w-BN (space group P63mc), +1.6% biaxial strain in the (10-10) plane, other dimensions held by HSE06@PBE -> calculated smallest direct gap 9.797 eV; vs measured: BN (hexagonal (h-BN), P63/mmc): smallest direct gap = 6.45 eV (film, doped, 300 K, photocurrent excitation spectroscopy)
ilmenite-type LiTaO3 (space group R-3) by DFT-r2SCAN -> calculated smallest direct gap 4.585 eV; vs measured: LiTaO3 (R3c): smallest direct gap = 4.9 eV (298 K)
ZnO (space group F-43m) by DFT-HSE06 -> calculated smallest direct gap 2.377 eV; vs measured: band gap = 3.27 eV (zinc blende)
wurtzite BeSe (space group P63mc) by DFT-r2SCAN -> calculated smallest direct gap 4.595 eV; vs measured: BeSe (zincblende, F-43m): smallest direct gap = 5.5 eV (direct gap at zone centre)
GeBi3SbTe7 (space group P3m1) by DFT-PBE -> calculated smallest direct gap 0.348 eV
zirconium disulfide, 2D sheet, on the lattice of TiS2 by DFT-HSE06 -> calculated smallest direct gap 1.914 eV
LiC (space group Immm), +3% biaxial strain in the (010) plane, other dimensions held by DFT-PBE -> calculated smallest direct gap 3.624 eV
beta-quartz germanium dioxide (space group P6₂22) by optB88-vdW -> calculated smallest direct gap 3.017 eV; vs measured: GeO2 (rutile, P42/mnm): band gap = 4.68 eV (10 K, optical absorption)
WMoS₂Se₂ (space group R3m) by r²SCAN+rVV10 -> calculated smallest direct gap 1.587 eV; vs measured: WMoS2Se2 (alloy, P63/mmc): optical gap = 1.74 eV (nanostructure, UV-Vis absorbance)
8H-zinc sulfide by HSE06@PBE -> calculated smallest direct gap 3.426 eV; vs measured: band gap = 3.83 eV (8H)
In5GaAl2N8 (space group Cm), -3.6% biaxial strain in the (001) plane, other dimensions held by DFT (LDA) -> calculated smallest direct gap 0.747 eV
1T-tin diselenide, -1.5% uniaxial strain along [1-100] by HSE06@PBE -> calculated smallest direct gap 1.617 eV; vs measured: unstrained SnSe2 (CdI2 type (C6), P-3m1): smallest direct gap = 1.62 eV (direct transition, optical absorption)
AlB₃N₄ (space group P4̄m2) by GFN1-xTB (tight binding) -> calculated smallest direct gap 2.228 eV
YInN₂ (space group C2/m) by DFT-PBEsol -> calculated smallest direct gap 0.630 eV
InNbO4 (space group P-4m2) by GW (G₀W₀@PBE) -> calculated smallest direct gap 3.393 eV
InGaSe2, sheet, +1.5% biaxial strain in its plane by DFT-HSE06 -> calculated smallest direct gap 2.014 eV
tetragonal lead titanate, at 4 GPa by PBE0 -> calculated smallest direct gap 3.940 eV
HfZr₂O₆ (space group Immm) by DFT-r2SCAN -> calculated smallest direct gap 4.122 eV
PbGe₂SiO₈ (space group Pmmm), on the lattice of SnGe2SiO8 by DFT-r2SCAN -> calculated smallest direct gap 1.674 eV
2H-copper aluminum oxide by GW (G₀W₀@PBE) -> calculated smallest direct gap 3.472 eV
copper(I) bromide (space group F4̄3m), on the lattice of CuCl by HSE06+D3(BJ) -> calculated smallest direct gap 2.337 eV; vs measured: unstrained CuBr (zincblende, F-43m): band gap = 3.0 eV (direct, approximate)
R-phase bismuth ferrite, at 2.5 GPa by DFT-HSE06 -> calculated smallest direct gap 3.473 eV, maximum atom-resolved spin moment 3.902 μ_B; vs measured: BiFeO3 (R3c) at ambient pressure: ordered moment = 3.75 μB (for Fe)
Pb₂ZrHfO₆ (space group P4mm), at 7.5 GPa by revTPSS -> calculated smallest direct gap 2.580 eV
AsPN₂Cl₄ (space group Cm) by DFT-HSE06 -> calculated smallest direct gap 4.207 eV
K2SeBr6 (space group Fm-3m), +2.25% biaxial strain in the (001) plane by DFT-PBEsol -> calculated smallest direct gap 1.874 eV
cubic CsO4Cl (space group F-43m), +0.5% uniaxial strain along [110] by DFT-r2SCAN -> calculated smallest direct gap 6.322 eV
Li₂PdH₄ (space group I4/mmm) by HSE06@PBE -> calculated smallest direct gap 3.313 eV
MgHf₂O₅ (space group Cmcm), at 5 GPa by DFT (LDA) -> calculated smallest direct gap 4.937 eV
BaSrHf₂O₆ (space group P4/mmm) by HSE06@PBE -> calculated smallest direct gap 5.681 eV
Ga₃P₂As (space group P3m1) by MS2 -> calculated smallest direct gap 1.775 eV
BaPI (space group Cc), -1.2% biaxial strain in the (100) plane by HSE06@PBE -> calculated smallest direct gap 0.812 eV
YInTe₂Cl₂, 2D sheet, +1.2% biaxial strain in its plane by DFT-HSE06 -> calculated smallest direct gap 2.730 eV